Computed values

AlAuTi (space group F-43m) by r2SCAN → calculated least direct gap 1.02 eV
Bi2CaO6 (space group P-31m) by HSE06 → calculated least direct gap 2.83 eV
AsBrMgZn (space group P-3m1) by HSE06 → calculated least direct gap 2.00 eV
Mg2OSe (space group Pmmn) by HSE06 → calculated least direct gap 3.62 eV, calculated band gap with spin-orbit coupling 3.55 eV
Ba5Co2N4 (space group P4/ncc) by HSE06 → calculated least direct gap 0.95 eV
γ-tellurium dioxide by HSE06 → calculated least direct gap 4.58 eV, calculated band gap with spin-orbit coupling 4.12 eV, density 5.37 g/cm³, energy above competing phases 11 meV/atom [observed: TeO2 (alpha-TeO2 (paratellurite), P41212): smallest direct gap 3.79 eV (powder, diffuse reflectance spectroscopy); TeO2 (tetragonal, P41212): density 5.99 g/cm³ (298 K, X-ray density); TeO2 (α, P41212): optical gap 3.75 eV]
As4CdZn (space group F222) by r²SCANh → calculated least direct gap 1.72 eV, calculated band gap with spin-orbit coupling 1.17 eV, density 5.68 g/cm³, energy above competing phases 39 meV/atom
zinc-blende boron nitride by HSE06 → calculated least direct gap 10.65 eV, density 3.54 g/cm³ [observed: density 3.49 g/cm³ (zincblende, ceramic, sintered compact); BN (hexagonal (layered), P63/mmc): smallest direct gap 6.42 eV (film, 300 K, photocurrent excitation spectroscopy)]